Benchmark for alpha-ZnP2

Shear modulus: calculated: r²SCAN+rVV10 47 GPa; DFT-r2SCAN 47 GPa | expt.: 39.3 GPa (by ultrasound, on a single crystal)
Band gap: calculated: r²SCANh 2.16 eV; DFT-HSE06 2.14 eV; HSE06@PBE 2.12 eV; r²SCAN+rVV10 1.58 eV; DFT-PBEsol 1.34 eV; G₀W₀@r²SCAN 2.24 eV; PW91 1.41 eV; DD-r²SCANH with spin-orbit coupling 2.17 eV; GLLB-SC 2.39 eV; DFT-r2SCAN 1.64 eV | expt.: 2.14 eV (300 K, indirect absorption edge); 2.22 eV (roughly, an indirect gap, at 4.2 K, by optical absorption, on a single crystal)
Direct gap: calculated: GLLB-SC 2.50 eV; HSE06@PBE 2.26 eV; DFT-HSE06 2.26 eV; DFT-PBEsol 1.47 eV; PW91 1.54 eV; DFT-r2SCAN 1.75 eV; r²SCANh 2.27 eV | expt.: 2.46 eV (smallest direct gap, at an unstated temperature); 2.46 eV (smallest direct gap, optical spectra)
Volume: calculated: r²SCANh 19.67 Å³/atom; r²SCAN+rVV10 19.44 Å³/atom; DFT-r2SCAN 19.66 Å³/atom; PET-OMat-S (machine-learned potential) 20.21 Å³/atom; DFT-HSE06 19.98 Å³/atom; DFT-PBEsol 19.34 Å³/atom | expt.: 19.82 Å³/atom (diffraction); 19.99 Å³/atom (diffraction)
Density: calculated: r²SCANh 3.58 g/cm³; DFT-PBEsol 3.644 g/cm³; DFT-HSE06 3.53 g/cm³; r²SCAN+rVV10 3.62 g/cm³; DFT-r2SCAN 3.59 g/cm³ | expt.: 3.51 g/cm³ (tetragonal)
Lattice constant a: calculated: DFT-PBEsol 5.027 Å | expt.: 5.08 Å (tetragonal); 5.066 Å (diffraction); 5.07 Å (tetragonal)
Formation energy: calculated: DFT-PBEsol -0.241 eV/atom; DFT-r2SCAN -0.331 eV/atom; r²SCAN+rVV10 -0.312 eV/atom; DFT-HSE06 -0.326 eV/atom; r²SCANh -0.345 eV/atom; PET-OMat-S (machine-learned potential) -0.246 eV/atom | expt.: -101.7 kJ/mol, or -0.3513 eV/atom (formation enthalpy, tetragonal, 298 K)
Bulk modulus: calculated: r²SCAN+rVV10 80 GPa; DFT-r2SCAN 77 GPa | expt.: 62.91 GPa (listed as experimental); 63.6 GPa (by ultrasound, on a single crystal)
Lattice constant c: calculated: DFT-PBEsol 18.37 Å | expt.: 18.65 Å (tetragonal); 18.57 Å (quoted from Bodnar et al.); 18.59 Å (tetragonal)